First-principles data

MoV2O8 (Cmm2)
functional: SOGGA
calculated minimum direct band gap: 1.254 eV

SeO2Cl2 (Fdd2), at 2 GPa
functional: HSE06+D3
calculated minimum direct band gap: 4.323 eV

Cu2BaO2 (I4_1/amd), +1% (001) biaxial strain
functional: optB88-vdW
calculated minimum direct band gap: 1.553 eV

Sn2LiCl5 (P1), +1% (001) biaxial strain
functional: HSE12
calculated minimum direct band gap: 3.745 eV

MoTa2O8 (Cmm2)
functional: PBE0@PBE
calculated minimum direct band gap: 3.922 eV

Pd2Ba2TeSeO12 (C2), lattice parameters set to Ca2Pd2TeSeO12 values
functional: HSE
calculated minimum direct band gap: 3.430 eV
directional harmonic mean hole mass ⟨1/m_h*⟩⁻¹: 1.786 m0

Na4ZnP2 (R-3m), on the lattice of Na4ZnAs2
functional: HSE12
calculated minimum direct band gap: 1.746 eV

Hf2Al2O7 (C2/m)
functional: evGW0@PBEsol
calculated minimum direct band gap: 5.743 eV

AgLi2IrH6 (P-3m1), -0.5% biaxial strain in the (0001) plane
functional: HSEsol
calculated minimum direct band gap: 3.656 eV

SrPbO3 (strontium plumbate) (I4/mcm)
functional: GGA-PBEsol
calculated minimum direct band gap: 0.227 eV
measured: SrPbO3 (Pnma): band gap = 1.76 eV (optical)

Se (C2/c)
functional: M05
calculated minimum direct band gap: 2.950 eV
measured: Se (P3221): smallest direct gap = 1.95 eV (at an unstated temperature)

Al2In2P3Sb (R3m)
functional: HSE
calculated minimum direct band gap: 0.326 eV

ZrHfCu4Se6 (Pm), +1.6% uniaxial deformation along [010]
functional: HSE06+D3(BJ)
calculated minimum direct band gap: 1.271 eV

ZrO2 (P42/nmc), +0.75% shear strain between [100] and [001]
functional: LDA
calculated minimum direct band gap: 4.089 eV
measured: ZrO2 (tetragonal, P42/nmc): smallest direct gap = 5.87 eV (film, nanostructure, 5 nm layers in Al2O3 nanolaminate, Al2O3 absorption subtracted, optical transmission and reflection)

C4H6N2S2Ge (Pmmn), lattice parameters set to C4H6N2S2Sn values
functional: r2SCAN+D3(BJ)
calculated minimum direct band gap: 3.655 eV

Hf2CaBaO6 (Amm2)
functional: PBE0
calculated minimum direct band gap: 6.397 eV